Calculations on Mg2AsI (R3m) (-1.5% biaxial strain in the (0001) plane) with LDA yield a theoretical direct band gap of 0.781 eV.

In experiments on unstrained Ag2O (Pn-3m), the volume is 17.98 Å³/atom (diffraction). Calculations on hexagonal Ag2O (P-3m1) (+4.5% biaxial strain in the (0001) plane) with PBEsol yield an atomic volume of 14.1 Å3/atom.